Compound, Symmetry, Case, Functional, Remark, Result, experiment
ScInBi2O6, #146, -, PBE, -, hole mass (harmonic mean over directions) 4.342 m_e, -
beta-Ge3N4, P63/m, -4.5% biaxial strain in the (0001) plane, PBEsol, -, volume 11.8 Å³ per atom, -
zinc-blende ZnS, #216, "(001) biaxial strain, ε = +1.6%", GLLB-SC, -, mean electron mass 0.20 electron masses, unstrained ZnS (F-43m): electron mass 0.2 m_e (infrared cyclotron resonance in pulsed fields)
ordered NiGe0.25Si0.75, #146, "(0001) biaxial strain, ε = -1.2%", r²SCAN, -, lattice constant a 6.284 Å; lattice constant c 8.005 Å; density 7.126 g/cm³; mean distance to the nearest neighbour 2.344 Å; shortest distance from Ge to its first shell of neighbours 2.427 Å; longest distance from Ge to its first shell of neighbours 2.445 Å, -
NaLiMn3O6, #5, -, r2SCAN+rVV10, -, largest spin moment on one atom 3.656 μB, -
disilicon dinitride oxide, #36, uniaxial [100] strain of +2%, BLYP+D3, -, mean electron mass 0.54 electron masses, -
GeSn5, P3m1, -1.5% uniaxial strain along [0001], PET-OMAD-S (machine-learned potential), -, "energy relative to the unstrained cell 1.419 meV/atom; uniaxial stress, positive in tension -0.928 GPa", -
In2GaYN4, Pm, +1% uniaxial strain along [001], r²SCAN, doubtful, hole mass (harmonic mean over directions) 1.863 m_e, -